Relaxed structures from a DFT study of Pd on Nb's site in LiNbO3 (R3c)

They can include metastable forms and reference structures, such as a clean host or a free molecule. Learned potentials proposed many of the starting structures, and made any amorphous part.

A periodic cell (Li16Nb15O48Pd, charge +7, atomic moments summing to 1.7 μB), relaxed in r2SCAN with forces of up to 0.65 eV/Å left:
80
Lattice="-5.1376 -8.8986 0 -10.2753 0 0 -5.1376 -2.9662 -9.2559" pbc="T T T"
Li -7.758 -7.349 -9.255
Nb -17.582 -10.293 -8.869
Nb -13.007 -10.201 -8.595
Nb -10.299 -5.962 -8.616
Nb -15.483 -5.942 -8.57
O -14.625 -10.497 -7.722
O -9.277 -7.271 -7.677
O -14.405 -7.211 -7.661
O -11.962 -6.175 -7.703
O -6.836 -6.219 -7.671
O -9.714 -4.379 -7.742
O -15.056 -4.201 -7.732
O -11.946 -2.864 -7.651
O -17.263 -8.909 -7.594
O -12.132 -8.971 -7.463
Li -13.001 -4.517 -7.191
Li -7.995 -4.839 -7.145
O -9.291 -10.688 -6.946
Li -15.35 -8.838 -6.853
Li -10.323 -8.662 -6.875
O -7.423 -3.04 -6.884
Nb -10.467 -2.937 -6.384
Nb -7.69 -7.592 -6.292
Nb -12.857 -7.349 -6.255
Pd -5.532 -3.164 -6.232
O -13.882 -2.508 -6.02
O -8.313 -3.044 -5.739
O -8.512 -5.938 -5.402
O -13.432 -5.684 -5.409
O -16.028 -10.325 -5.337
O -8.836 -8.798 -5.345
O -13.932 -8.617 -5.347
O -11.219 -7.687 -5.285
O -16.393 -7.598 -5.271
O -6.099 -4.698 -5.293
O -11.233 -4.248 -5.283
Li -10.38 -5.951 -5.044
Li -13.051 -10.135 -4.641
Li -15.203 -6.034 -4.587
O -6.057 -2.151 -4.567
Li -7.631 -10.256 -4.492
Nb -7.633 -4.853 -4.122
Nb -15.423 -8.874 -3.897
Nb -10.203 -8.723 -3.766
Nb -12.76 -4.57 -3.813
O -6.711 -2.802 -3.597
O -12.244 -2.875 -3.162
O -9.153 -1.348 -3.099
O -6.8 -9.097 -3.02
O -11.926 -9.049 -3.021
O -14.745 -7.352 -2.967
O -4.189 -4.686 -3.027
O -9.244 -4.423 -3.014
O -4.135 -1.3 -3.014
O -9.438 -7.265 -2.934
O -11.749 -5.871 -2.95
O -6.753 -5.923 -2.926
Li -12.857 -7.422 -2.538
Li -10.28 -2.786 -2.458
Li -4.973 -2.998 -2.254
Li -7.623 -7.545 -2.231
Nb -10.092 -5.654 -1.75
Nb -2.559 -1.511 -1.613
Nb -7.738 -1.347 -1.562
Nb -5.125 -5.996 -1.503
O -11.028 -7.297 -0.756
O -5.837 -4.399 -0.793
O -11.137 -1.749 -0.82
O -6.039 -1.712 -0.833
O -10.989 -4.406 -0.706
O -3.566 -2.848 -0.738
O -8.689 -2.738 -0.695
O -13.527 -8.771 -0.607
O -8.203 -8.841 -0.607
O -13.689 -6.132 -0.607
O -8.529 -5.982 -0.634
O -6.027 -7.306 -0.469
Li -10.271 -0.112 -0.183
Li -4.953 -0.157 -0.132
Li -7.684 -4.264 -0.02

A periodic cell (Li16Nb15O48Pd, charge +6, atomic moments summing to 0.9 μB), relaxed in r2SCAN with forces of up to 0.37 eV/Å left:
80
Lattice="-5.1376 -8.8986 0 -10.2753 0 0 -5.1376 -2.9662 -9.2559" pbc="T T T"
Li -7.739 -7.353 -9.237
Nb -17.606 -10.294 -8.839
Nb -13.003 -10.215 -8.594
Nb -10.299 -5.96 -8.615
Nb -15.466 -5.911 -8.558
O -14.627 -10.49 -7.726
O -9.278 -7.261 -7.661
O -14.4 -7.213 -7.664
O -11.96 -6.167 -7.703
O -6.836 -6.207 -7.681
O -9.698 -4.38 -7.746
O -15.03 -4.21 -7.729
O -11.937 -2.878 -7.655
O -17.284 -8.901 -7.589
O -12.132 -8.947 -7.501
Li -13.02 -4.504 -7.162
Li -7.967 -4.805 -7.112
O -9.243 -10.67 -6.944
Li -15.365 -8.83 -6.863
Li -10.309 -8.68 -6.884
O -7.405 -2.987 -6.886
Nb -10.461 -2.947 -6.38
Nb -7.692 -7.539 -6.267
Nb -12.854 -7.364 -6.253
Pd -5.522 -3.114 -6.216
O -13.883 -2.528 -5.991
O -8.34 -3.052 -5.772
O -13.914 -8.645 -5.353
O -8.444 -5.887 -5.372
O -13.434 -5.701 -5.403
O -16.037 -10.338 -5.341
O -8.815 -8.788 -5.348
O -11.21 -7.688 -5.299
O -16.369 -7.599 -5.286
O -6.07 -4.668 -5.3
O -11.229 -4.265 -5.286
Li -10.323 -5.959 -5
Li -13.063 -10.233 -4.666
Li -15.208 -6.031 -4.591
O -6.132 -2.045 -4.648
Li -7.647 -10.261 -4.498
Nb -7.577 -4.728 -4.077
Nb -15.421 -8.879 -3.899
Nb -10.228 -8.777 -3.79
Nb -12.761 -4.582 -3.813
O -6.722 -2.819 -3.572
O -12.235 -2.887 -3.157
O -9.183 -1.346 -3.096
O -6.794 -9.096 -3.016
O -11.934 -9.025 -2.994
O -14.748 -7.351 -2.971
O -4.183 -4.697 -3.021
O -9.27 -4.443 -3.028
O -4.117 -1.303 -3.003
O -9.485 -7.306 -2.943
O -11.766 -5.887 -2.946
O -6.754 -5.897 -2.922
Li -12.869 -7.426 -2.493
Li -10.28 -2.798 -2.432
Li -7.653 -7.537 -2.263
Li -5.04 -2.991 -2.338
Nb -10.097 -5.666 -1.756
Nb -2.569 -1.52 -1.611
Nb -7.726 -1.376 -1.592
Nb -5.136 -6 -1.506
O -5.842 -4.413 -0.778
O -11.14 -1.752 -0.82
O -6.035 -1.713 -0.827
O -11.047 -7.291 -0.74
O -8.525 -6.001 -0.651
O -10.977 -4.419 -0.7
O -3.568 -2.865 -0.744
O -8.691 -2.764 -0.725
O -13.507 -8.793 -0.628
O -8.219 -8.845 -0.61
O -13.7 -6.14 -0.603
O -6.027 -7.324 -0.475
Li -10.247 -0.126 -0.182
Li -4.977 -0.149 -0.125
Li -7.693 -4.278 -0.011

A periodic cell (Li16Nb15O48Pd, charge +6, atomic moments summing to 2.6 μB), relaxed in r2SCAN with forces of up to 0.29 eV/Å left:
80
Lattice="-5.1376 -8.8986 0 -10.2753 0 0 -5.1376 -2.9662 -9.2559" pbc="T T T"
Li -12.66 -7.421 -9.204
Li -10.286 -2.995 -9.181
Nb -15.101 -5.966 -8.862
Nb -12.945 -10.251 -8.643
Nb -10.257 -5.919 -8.585
Nb -18.013 -10.355 -8.526
O -14.441 -4.298 -7.957
O -6.776 -3.063 -7.855
O -9.523 -10.51 -7.716
O -9.751 -4.351 -7.65
O -14.517 -10.575 -7.625
O -12.15 -8.948 -7.559
O -17.349 -8.784 -7.631
O -14.413 -7.249 -7.621
O -9.119 -7.159 -7.619
O -11.879 -6.256 -7.642
O -11.945 -2.786 -7.574
Li -10.275 -8.765 -7.07
O -6.348 -5.685 -7.056
Li -12.657 -4.571 -7.023
Li -15.433 -8.859 -6.911
Li -8.03 -4.369 -6.92
Pd -5.187 -3.172 -6.855
Nb -12.878 -7.44 -6.19
Nb -10.337 -2.894 -6.216
Nb -7.742 -7.52 -6.123
O -6.018 -4.842 -6.078
O -13.502 -5.822 -5.362
O -8.601 -3.232 -5.388
O -16.126 -10.304 -5.3
O -8.742 -8.854 -5.271
O -13.849 -8.797 -5.328
O -11.148 -7.71 -5.325
O -16.324 -7.618 -5.297
O -8.382 -5.88 -5.32
O -11.421 -4.249 -5.341
O -4.137 -2.721 -5.174
Li -10.337 -5.91 -5.143
O -5.296 -2.122 -5.089
Li -7.894 -1.56 -4.581
Li -15.347 -6.036 -4.515
Li -7.63 -10.314 -4.422
Nb -15.408 -8.885 -3.881
Nb -10.164 -8.708 -3.799
Nb -12.783 -4.577 -3.819
Nb -7.913 -4.484 -3.829
O -7.01 -2.914 -3.199
O -11.926 -9.09 -3.122
O -6.729 -5.76 -3.088
O -4.28 -4.637 -3.132
O -12.271 -2.919 -3.066
O -6.778 -9.114 -2.96
O -14.731 -7.343 -3.023
O -9.264 -1.367 -3.016
O -9.508 -7.267 -2.881
O -11.871 -5.895 -2.897
O -9.498 -4.548 -2.897
O -4.151 -1.27 -2.941
Li -10.394 -2.842 -2.541
Li -5.145 -2.993 -2.392
Li -12.926 -7.439 -2.262
Li -7.584 -7.41 -2.329
Nb -7.578 -1.391 -1.734
Nb -5.165 -5.898 -1.636
Nb -2.624 -1.47 -1.553
Nb -10.344 -5.913 -1.498
O -13.431 -8.831 -0.784
O -6.208 -7.246 -0.77
O -8.537 -2.941 -0.777
O -8.417 -8.843 -0.66
O -13.785 -6.148 -0.702
O -5.78 -4.365 -0.734
O -3.522 -2.874 -0.678
O -11.157 -1.712 -0.667
O -6.005 -1.674 -0.749
O -11.252 -7.284 -0.61
O -8.622 -5.997 -0.62
O -11.051 -4.382 -0.556
Li -15.385 -8.85 -0.446
Li -2.692 -4.524 -0.023

A periodic cell (Li16Nb15O48Pd, charge -5), relaxed in r2SCAN with forces of up to 0.32 eV/Å left:
80
Lattice="-5.1376 -8.8986 0 -10.2753 0 0 -5.1376 -2.9662 -9.2559" pbc="T T T"
Li -5.13 -2.975 -9.033
Nb -17.978 -10.367 -8.574
Nb -12.862 -10.386 -8.578
Nb -15.404 -5.962 -8.566
Nb -10.276 -5.937 -8.534
O -9.357 -10.41 -7.779
O -14.643 -4.471 -7.788
O -6.822 -2.878 -7.778
O -14.559 -10.544 -7.686
O -17.264 -8.82 -7.668
O -14.428 -7.341 -7.661
O -6.85 -6.118 -7.653
O -11.825 -2.858 -7.667
O -12.168 -8.821 -7.649
O -9.33 -7.32 -7.642
O -11.962 -6.059 -7.636
O -9.552 -4.411 -7.645
Li -15.411 -8.911 -6.96
Li -10.324 -9.046 -6.878
Li -7.562 -4.423 -6.887
Li -12.934 -4.335 -6.919
Nb -10.275 -2.989 -6.254
Pd -5.133 -2.987 -6.318
Nb -12.819 -7.405 -6.25
Nb -7.716 -7.4 -6.246
O -11.206 -4.354 -5.357
O -8.594 -3.111 -5.354
O -16.084 -10.328 -5.342
O -11.066 -10.125 -5.295
O -13.844 -8.767 -5.331
O -8.671 -8.789 -5.335
O -16.319 -7.598 -5.325
O -11.176 -7.51 -5.342
O -13.572 -5.903 -5.317
O -8.466 -5.924 -5.338
O -6.261 -4.536 -5.308
O -13.507 -3.144 -5.312
Li -12.828 -10.385 -4.647
Li -5.155 -5.926 -4.624
Li -12.841 -1.495 -4.637
Li -10.276 -5.927 -4.528
Nb -10.323 -9.011 -3.994
Nb -12.93 -4.358 -4.013
Nb -7.588 -4.447 -3.999
Nb -15.403 -8.904 -3.924
O -9.587 -7.351 -3.069
O -11.833 -5.793 -3.077
O -9.38 -4.622 -3.078
O -6.81 -9.068 -3.037
O -11.968 -9.024 -2.955
O -14.721 -7.379 -3.014
O -6.733 -5.847 -2.957
O -4.308 -4.625 -3.027
O -12.136 -2.908 -2.961
O -6.994 -2.873 -3.018
O -9.298 -1.379 -3.025
O -4.145 -1.413 -3.016
Li -7.791 -7.414 -2.297
Li -12.788 -7.34 -2.294
Li -10.26 -3.056 -2.3
Li -5.142 -2.97 -2.323
Nb -10.274 -5.933 -1.761
Nb -5.156 -5.926 -1.609
Nb -7.69 -1.475 -1.62
Nb -2.558 -1.508 -1.612
O -8.443 -8.843 -0.788
O -11.288 -7.272 -0.77
O -13.717 -6.059 -0.772
O -8.595 -6.117 -0.775
O -10.928 -4.37 -0.772
O -13.546 -8.857 -0.702
O -6.104 -7.313 -0.709
O -5.843 -4.385 -0.682
O -8.652 -2.858 -0.73
O -3.553 -2.862 -0.683
O -6.012 -1.657 -0.7
O -11.171 -1.633 -0.708
Li -10.299 -8.831 -0.036
Li -12.765 -4.469 -0.015
Li -7.753 -4.501 -0.023

A periodic cell (Li38Nb37O114Pd, charge -3, atomic moments summing to 2 μB), relaxed in r2SCAN:
190
Lattice="7.7065 10.3818 4.6279 12.8441 -1.4831 -4.6279 -5.1376 11.8649 -4.6279" pbc="T T T"
Li 7.709 10.385 -9.139
O 8.456 8.89 -7.733
O 6.041 10.481 -7.733
O 8.625 11.775 -7.734
Li 5.221 8.907 -6.896
Li 10.231 8.965 -6.897
Li 7.675 13.274 -6.898
Pd 7.707 10.383 -6.349
Nb 10.269 5.939 -6.241
Nb 2.579 10.385 -6.241
Nb 10.274 14.822 -6.242
O 12.164 3.016 -5.372
O 9.275 4.563 -5.37
O 11.947 5.746 -5.372
O 6.79 5.751 -5.37
O 1.571 9.03 -5.371
O -0.901 10.207 -5.372
O 1.884 11.935 -5.371
O 12.177 11.904 -5.371
O 4.155 13.493 -5.37
O 11.964 14.651 -5.371
O 9.603 16.373 -5.371
O 11.859 17.925 -5.372
O 4.387 7.434 -5.344
O 9.597 7.441 -5.328
O 6.606 8.89 -5.303
O 11.92 8.983 -5.345
O 4.215 10.218 -5.328
O 9.549 10.176 -5.301
O 6.965 12.083 -5.303
O 9.309 13.489 -5.328
O 6.814 14.734 -5.343
Li 10.284 2.974 -4.614
Li 2.566 7.44 -4.595
Li 7.699 7.427 -4.647
Li 12.826 7.403 -4.595
Li 0.003 11.856 -4.615
Li 5.152 11.868 -4.647
Li 10.272 11.854 -4.648
Li 7.729 16.307 -4.595
Li 12.835 16.319 -4.615
Nb 12.891 4.454 -3.951
Nb -0.02 8.856 -3.951
Nb 5.261 8.897 -3.976
Nb 10.215 9.007 -3.976
Nb 7.644 13.243 -3.976
Nb 10.248 17.836 -3.951
Nb 10.265 -0.002 -3.915
Nb 7.706 4.46 -3.935
Nb 2.579 13.345 -3.936
Nb 12.836 13.342 -3.936
Nb -2.565 13.358 -3.915
Nb 15.421 17.79 -3.915
O 8.565 -0.158 -3.056
O 3.57 3.076 -3.057
O 8.691 3.101 -3.061
O 13.851 3.076 -3.054
O 6.026 4.277 -3.058
O 11.188 4.276 -3.072
O 13.554 5.985 -3.054
O 0.975 7.519 -3.055
O 11.331 7.543 -3.055
O -1.693 8.716 -3.053
O 3.435 8.665 -3.055
O 0.678 10.421 -3.072
O 16.104 10.452 -3.056
O 13.836 11.98 -3.058
O 0.908 13.172 -3.061
O -1.85 14.91 -3.056
O 3.26 14.891 -3.058
O 8.356 14.941 -3.055
O 13.522 14.875 -3.061
O 16.407 16.395 -3.056
O 11.255 16.451 -3.072
O 3.448 17.619 -3.057
O 8.592 17.645 -3.054
O 10.963 19.356 -3.053
O 5.839 1.546 -3.049
O 10.954 1.558 -3.046
O 3.257 5.949 -3.023
O 8.392 5.992 -3.048
O 6.109 7.5 -2.973
O 8.587 8.717 -3.023
O 13.772 8.746 -3.023
O 11.003 10.44 -2.972
O 5.824 10.453 -3.023
O -1.559 11.983 -3.046
O 3.562 11.985 -3.048
O 8.709 11.978 -3.023
O 6.01 13.208 -2.973
O 11.167 13.171 -3.048
O 16.294 13.184 -3.049
O 0.988 16.419 -3.05
O 6.093 16.453 -3.023
O 13.726 17.607 -3.046
Li 10.293 5.962 -2.35
Li 10.243 14.832 -2.35
Li 7.718 1.498 -2.307
Li 0.017 5.928 -2.3
Li 5.137 5.921 -2.286
Li 15.41 5.95 -2.3
Li 2.586 10.353 -2.35
Li 7.707 10.383 -2.317
Li 12.856 10.387 -2.286
Li 0.008 14.816 -2.308
Li 5.129 14.839 -2.286
Li 15.396 14.834 -2.307
Li 7.695 19.27 -2.3
Nb 12.772 7.425 -1.652
Nb 2.614 7.475 -1.652
Nb 7.736 16.247 -1.652
Nb 0.013 2.961 -1.607
Nb 5.145 2.966 -1.615
Nb 10.308 2.989 -1.621
Nb 7.699 7.417 -1.608
Nb 17.982 7.429 -1.606
Nb 0.005 11.827 -1.622
Nb 5.144 11.872 -1.608
Nb 10.279 11.857 -1.608
Nb 15.411 11.871 -1.616
Nb 2.566 16.31 -1.616
Nb 12.81 16.331 -1.622
Nb 5.127 20.756 -1.607
O 4.169 1.596 -0.757
O 1.705 2.802 -0.764
O 9.579 4.528 -0.752
O 1.57 6.072 -0.755
O 14.509 7.223 -0.755
O 17.274 8.975 -0.764
O 1.701 11.689 -0.752
O 17.085 11.712 -0.757
O 11.841 14.932 -0.752
O 1.867 17.84 -0.757
O 7.043 17.853 -0.755
O 4.142 19.37 -0.765
O 1.891 0.056 -0.736
O 6.823 2.802 -0.742
O 4.463 4.512 -0.738
O 6.732 6.04 -0.711
O 11.851 6.043 -0.724
O 4.252 7.233 -0.717
O 9.387 7.25 -0.737
O 1.877 8.964 -0.724
O 7.021 8.957 -0.716
O 12.163 8.965 -0.717
O 4.155 10.495 -0.736
O 9.285 10.501 -0.716
O 14.413 10.508 -0.738
O 19.558 10.509 -0.735
O 6.816 11.691 -0.716
O 11.956 11.711 -0.71
O 4.434 13.398 -0.71
O 9.581 13.404 -0.737
O 14.715 13.407 -0.742
O 1.584 14.939 -0.742
O 6.707 14.949 -0.717
O 4.246 16.128 -0.739
O 9.394 16.142 -0.724
O 1.672 20.583 -0.736
Li 7.715 4.447 0.007
Li 2.58 4.474 -0.014
Li 5.137 8.899 0.011
Li 10.277 8.899 0.01
Li 15.388 8.898 -0.014
Li 2.563 13.345 0.008
Li 7.707 13.35 0.01
Li 12.845 13.358 0.007
Li 5.153 17.777 -0.014
Nb 5.143 5.934 0.711
Nb 10.268 5.933 0.695
Nb 2.574 10.389 0.695
Nb 7.707 10.382 0.707
Nb 12.841 10.386 0.711
Nb 5.137 14.827 0.711
Nb 10.279 14.824 0.695
O 3.468 5.774 1.578
O 5.832 7.476 1.581
O 10.952 7.485 1.564
O 3.575 9.021 1.564
O 8.689 9.013 1.583
O 13.818 9.017 1.578
O 6.03 10.217 1.584
O 11.161 10.212 1.581
O 8.402 11.918 1.584
O 6.128 13.46 1.581
O 8.594 14.642 1.564
O 5.835 16.358 1.578
Li 7.704 7.405 2.332
Li 5.131 11.874 2.332
Li 10.287 11.868 2.332

A periodic cell (Li38Nb37O114Pd, charge -1), relaxed in r2SCAN:
190
Lattice="7.7065 10.3818 4.6279 12.8441 -1.4831 -4.6279 -5.1376 11.8649 -4.6279" pbc="T T T"
Li 7.703 10.385 -9.214
O 8.387 8.946 -7.626
O 6.123 10.515 -7.626
O 8.613 11.69 -7.624
Li 5.189 8.905 -6.897
Li 10.249 8.939 -6.897
Li 7.685 13.301 -6.894
Pd 7.707 10.383 -6.385
Nb 10.278 5.932 -6.24
Nb 2.568 10.381 -6.24
Nb 10.277 14.834 -6.24
O 12.161 3.023 -5.369
O 9.282 4.562 -5.371
O 6.811 5.749 -5.376
O 11.955 5.754 -5.372
O 4.461 7.464 -5.374
O 1.574 9.018 -5.371
O 11.857 9.031 -5.376
O -0.893 10.205 -5.371
O 1.879 11.93 -5.371
O 12.169 11.924 -5.376
O 4.142 13.476 -5.376
O 6.803 14.654 -5.375
O 11.961 14.658 -5.371
O 9.593 16.376 -5.371
O 11.854 17.92 -5.37
O 9.595 7.449 -5.348
O 6.703 9.025 -5.345
O 4.223 10.216 -5.348
O 9.384 10.193 -5.343
O 7.033 11.931 -5.344
O 9.304 13.485 -5.347
Li 7.706 7.451 -4.676
Li 10.249 11.849 -4.675
Li 5.167 11.851 -4.675
Li 10.276 2.972 -4.625
Li 2.593 7.431 -4.618
Li 12.82 7.431 -4.619
Li 0.004 11.863 -4.625
Li 7.707 16.288 -4.619
Li 12.842 16.315 -4.623
Nb 5.232 8.916 -3.973
Nb 10.213 8.973 -3.974
Nb 7.674 13.259 -3.973
Nb 10.273 0.003 -3.91
Nb 7.705 4.461 -3.932
Nb 12.868 4.454 -3.939
Nb -0.008 8.877 -3.94
Nb -2.567 13.348 -3.91
Nb 2.578 13.344 -3.933
Nb 12.835 13.343 -3.933
Nb 10.26 17.816 -3.94
Nb 15.412 17.796 -3.91
O 8.588 -0.169 -3.053
O 10.957 1.545 -3.058
O 8.697 3.09 -3.063
O 13.846 3.083 -3.056
O 6.029 4.271 -3.054
O 11.179 4.273 -3.06
O 13.529 5.995 -3.057
O 0.996 7.534 -3.058
O 11.279 7.577 -3.067
O -1.685 8.718 -3.056
O 3.491 8.693 -3.067
O 0.679 10.43 -3.06
O -1.572 11.986 -3.059
O 13.839 11.986 -3.054
O 0.895 13.172 -3.063
O -1.872 14.895 -3.053
O 3.252 14.891 -3.054
O 8.351 14.879 -3.066
O 13.528 14.887 -3.062
O 11.262 16.445 -3.061
O 16.405 16.423 -3.053
O 8.595 17.619 -3.057
O 13.735 17.617 -3.058
O 10.96 19.348 -3.056
O 5.824 1.541 -3.045
O 3.559 3.08 -3.047
O 3.26 5.972 -3.045
O 8.397 5.984 -3.044
O 6.143 7.517 -3.046
O 8.596 8.72 -3.023
O 13.75 8.737 -3.045
O 5.823 10.443 -3.022
O 16.105 10.442 -3.047
O 10.971 10.46 -3.045
O 3.553 11.984 -3.044
O 8.702 11.984 -3.023
O 6.007 13.169 -3.047
O 11.17 13.179 -3.045
O 16.306 13.173 -3.046
O 0.992 16.435 -3.046
O 6.111 16.439 -3.046
O 3.456 17.627 -3.046
Li 7.706 1.491 -2.31
Li 0.017 5.936 -2.307
Li 5.144 5.934 -2.311
Li 15.403 5.946 -2.307
Li 10.289 5.965 -2.343
Li 2.591 10.356 -2.343
Li 7.707 10.383 -2.317
Li 12.841 10.387 -2.312
Li 0.007 14.829 -2.311
Li 5.136 14.826 -2.312
Li 10.243 14.828 -2.343
Li 15.408 14.828 -2.311
Li 7.701 19.266 -2.307
Nb -0.004 2.961 -1.607
Nb 5.138 2.967 -1.61
Nb 10.274 2.987 -1.619
Nb 7.701 7.413 -1.611
Nb 12.798 7.427 -1.64
Nb 17.989 7.414 -1.607
Nb 2.602 7.451 -1.64
Nb 0.019 11.857 -1.62
Nb 5.139 11.872 -1.61
Nb 10.282 11.861 -1.61
Nb 15.413 11.864 -1.611
Nb 2.57 16.315 -1.61
Nb 7.721 16.269 -1.64
Nb 12.829 16.303 -1.619
Nb 5.136 20.771 -1.607
O 1.881 0.061 -0.725
O 4.144 1.606 -0.731
O 1.669 2.782 -0.718
O 6.814 2.797 -0.739
O 4.454 4.51 -0.734
O 9.58 4.514 -0.736
O 6.718 6.044 -0.729
O 1.583 6.076 -0.749
O 11.841 6.052 -0.741
O 4.258 7.241 -0.73
O 9.38 7.242 -0.734
O 14.499 7.233 -0.749
O 1.89 8.968 -0.741
O 7.021 8.954 -0.724
O 12.153 8.967 -0.73
O 17.309 8.954 -0.718
O 4.15 10.505 -0.733
O 9.288 10.502 -0.724
O 14.42 10.502 -0.734
O 19.56 10.496 -0.725
O 1.688 11.696 -0.737
O 6.813 11.692 -0.724
O 11.959 11.696 -0.729
O 17.09 11.686 -0.731
O 4.444 13.409 -0.729
O 9.591 13.402 -0.733
O 14.724 13.402 -0.738
O 1.584 14.95 -0.738
O 6.71 14.94 -0.73
O 11.853 14.938 -0.736
O 4.248 16.137 -0.735
O 9.39 16.128 -0.741
O 7.039 17.84 -0.748
O 1.887 17.857 -0.731
O 4.143 19.413 -0.717
O 1.681 20.59 -0.725
Li 7.703 4.449 0.011
Li 2.572 4.464 -0.005
Li 5.14 8.904 0.005
Li 10.271 8.899 0.005
Li 15.4 8.894 -0.005
Li 7.71 13.346 0.005
Li 12.848 13.346 0.011
Li 2.57 13.354 0.011
Li 5.149 17.79 -0.005
Nb 5.139 5.936 0.705
Nb 10.271 5.937 0.701
Nb 2.574 10.383 0.701
Nb 7.706 10.382 0.705
Nb 12.84 10.382 0.705
Nb 5.14 14.829 0.705
Nb 10.274 14.826 0.701
O 3.464 5.769 1.575
O 5.831 7.475 1.587
O 10.954 7.479 1.58
O 3.569 9.023 1.58
O 8.696 9.018 1.585
O 13.825 9.015 1.575
O 6.031 10.209 1.585
O 11.163 10.213 1.586
O 8.395 11.92 1.586
O 6.127 13.461 1.586
O 8.598 14.646 1.581
O 5.832 16.364 1.575
Li 7.709 7.415 2.33
Li 5.137 11.865 2.33
Li 10.277 11.869 2.33
